zinc-blende BeSe
functional: vdW-DF3-opt2
unit-cell edge length a: 5.156 Å
experiment: a = 5.139 Å (sphalerite, 298 K)

PbAlO(BO3) (space group Pnma, #62)
functional: r2SCAN+D4
unit-cell edge length a: 6.941 Å
cell length b: 5.733 Å
c: 8.054 Å
experiment: a = 6.921, b = 5.713, c = 8.021 Å (295 K, powder neutron diffraction, on the paper's own axes)

hcp Zn (space group P63/mmc, #194)
functional: r2SCAN+rVV10
unit-cell edge length a: 2.616 Å
c: 4.750 Å
experiment: a = 2.665, c = 4.947 Å (293 K)

Mn3Sn (space group P63/mmc, #194)
functional: HSEsol
unit-cell edge length a: 5.876 Å
c: 4.712 Å
experiment: a = 5.674, c = 4.537 Å (Ni3Sn (D0_19) type, Sn-saturated at 475-635 C, X-ray diffraction)

Cr3Ir (space group Pm-3n, #223)
functional: OFR2
unit-cell edge length a: 4.646 Å
experiment: a = 4.685 Å (A15)

A15 Nb3Ir
functional: MS2
unit-cell edge length a: 5.125 Å
experiment: a = 5.139 Å (A15)

corundum-type Mg4Ta2O9 (space group P-3c1, #165)
functional: r²SCAN
unit-cell edge length a: 5.149 Å
c: 14.016 Å
experiment: a = 5.163, c = 14.035 Å (single crystal, single-crystal X-ray diffraction)

Li2ZnSnSe4 (space group Pc)
functional: HSE06+D3
unit-cell edge length a: 6.610 Å
cell length b: 6.944 Å
c: 10.495 Å
angle between the a and c axes: 128.94 °
experiment: a = 6.685, b = 7.03 Å (single crystal, 296 K, single-crystal X-ray diffraction, on the paper's own axes)

MnP-type RhGe
functional: r2SCAN-L
unit-cell edge length a: 5.690 Å
cell length b: 3.351 Å
c: 6.463 Å
experiment: a = 5.7, b = 3.25, c = 6.48 Å (diffraction, on the paper's own axes)

InI (space group Cmcm, #63)
functional: BLYP
remark: it relaxed far from the starting structure
unit-cell edge length a: 5.161 Å
cell length b: 22.793 Å
c: 5.162 Å
experiment: a = 4.75, b = 12.76, c = 4.91 Å (diffraction, on the paper's own axes)

Ta2AlC MAX phase (space group P63/mmc, #194)
functional: HSEsol
unit-cell edge length a: 3.064 Å
c: 13.791 Å
experiment: a = 3.08 Å (powder, X-ray diffraction)

α-As2Te3 (space group C2/m, #12)
functional: revPBE
remark: it relaxed far from the starting structure
unit-cell edge length a: 21.677 Å
cell length b: 4.077 Å
c: 10.462 Å
angle between the a and c axes: 94.63 °
experiment: a = 14.4 Å (300 K, on the paper's own axes)

Bi2CdS4 (space group C2/m, #12)
functional: B3LYP
unit-cell edge length a: 13.539 Å
cell length b: 4.067 Å
c: 15.752 Å
angle between the a and c axes: 115.24 °
experiment: a = 13.12, b = 3.986, c = 14.623 Å (single crystal, 296.2 K, single-crystal X-ray diffraction, on the paper's own axes)

pyrite-type ZnS2
functional: B3LYP
unit-cell edge length a: 6.078 Å
experiment: a = 5.954 Å

EuB6 (space group Pm-3m, #221)
functional: PBEsol
unit-cell edge length a: 4.125 Å
experiment: a = 4.186 Å (CaB6 type, 300 K)

CaMgSi (space group Pnma)
functional: revPBE+D3
unit-cell edge length a: 7.312 Å
cell length b: 4.359 Å
c: 8.119 Å
experiment: a = 7.476, b = 4.426, c = 8.301 Å (powder XRD, on the paper's own axes)

tetragonal CsAuCl3 perovskite
functional: optB88-vdW
unit-cell edge length a: 7.412 Å
c: 10.885 Å
experiment: a = 7.49, c = 10.87 Å (tetragonal perovskite superlattice)

Pd2ZrIn (space group Fm-3m, #225)
functional: B3LYP
unit-cell edge length a: 6.670 Å
experiment: a = 6.569 Å (polycrystal, 295 K, powder X-ray diffraction)

CuCd(SeO3)2 (space group P21/c, #14)
functional: HSE06+D3
unit-cell edge length a: 7.474 Å
cell length b: 10.301 Å
c: 7.208 Å
angle between the a and c axes: 94.10 °

CsCl-type CsI
functional: MS2
unit-cell edge length a: 4.606 Å
experiment: a = 4.57 Å (298 K)

rhombohedral perovskite LaAlO3
functional: LAK
unit-cell edge length a: 5.406 Å
c: 13.217 Å
experiment: a = 3.792 Å (pseudocubic, 298 K, pseudocubic cell)

half-Heusler LiCdP (space group F-43m, #216)
functional: r2SCANh
unit-cell edge length a: 6.084 Å
experiment: a = 6.089 Å (powder X-ray diffraction)

LiSrAl3N4 (space group P-1, #2)
functional: PBEsol
unit-cell edge length a: 5.832 Å
cell length b: 7.465 Å
c: 9.912 Å
lattice angle α: 83.57 °
angle between the a and b axes: 79.57 °

rock-salt CaTe (space group Fm-3m, #225)
functional: rVV10
unit-cell edge length a: 6.403 Å
experiment: a = 6.35 Å (NaCl type, 298 K)

1T-PdTe2
functional: OFR2
unit-cell edge length a: 4.038 Å
c: 5.135 Å
experiment: a = 4.037, c = 5.126 Å (Cd(OH)2 type, 293 K, X-ray powder diffraction)

Pb2MnO4 (space group P-421c, #114)
functional: r2SCAN+U
unit-cell edge length a: 12.909 Å
c: 5.135 Å
experiment: a = 12.773, c = 5.142 Å (diffraction)

Mg3(BO3)2 (space group Pnnm, #58)
functional: HSE06
unit-cell edge length a: 4.495 Å
cell length b: 5.393 Å
c: 8.418 Å
experiment: a = 4.497, b = 5.398, c = 8.416 Å (diffraction, on the paper's own axes)

LaCu2 (space group P6/mmm, #191)
functional: r2SCANh
unit-cell edge length a: 4.315 Å
c: 3.861 Å
experiment: a = 4.345, c = 3.819 Å (diffraction)

Ba2BiInS5 (space group Cmc21, #36)
functional: BEEF-vdW
unit-cell edge length a: 4.221 Å
cell length b: 18.732 Å
c: 13.014 Å
experiment: a = 4.253, b = 18.252, c = 12.685 Å (293 K, diffraction, on the paper's own axes)

chrysoberyl (BeAl2O4)
functional: BEEF-vdW
unit-cell edge length a: 9.512 Å
cell length b: 5.538 Å
c: 4.472 Å
experiment: a = 9.396, b = 5.471, c = 4.424 Å (298 K, diffraction, on the paper's own axes)

Tl2O (space group R-3m)
functional: r2SCAN+D3
unit-cell edge length a: 3.517 Å
c: 38.538 Å
experiment: a = 3.516, c = 37.84 Å (diffraction)

Heusler Pd2ZrSn
functional: HSE06
unit-cell edge length a: 6.582 Å
experiment: a = 6.561 Å (cubic MnCu2Al-type full Heusler, 300 K, powder XRD)